DFT results

compound & space group & system & method & computed minimum direct band gap [eV] & experiment \\
\hline
tetragonal platinum(II) sulfide & - & r2SCAN-optimized structure & G0W0 from HSE06 & 1.89 & optical gap = 0.8 eV (298 K) \\
Tl$_4$PbTe$_3$ & No. 140 & geometry from r2SCAN plus rVV10 nonlocal correlation & r²SCANh & 0.69 & band gap = 0.19 eV (tetragonal, single crystal, ellipsometry / UV-vis diffuse reflectance) \\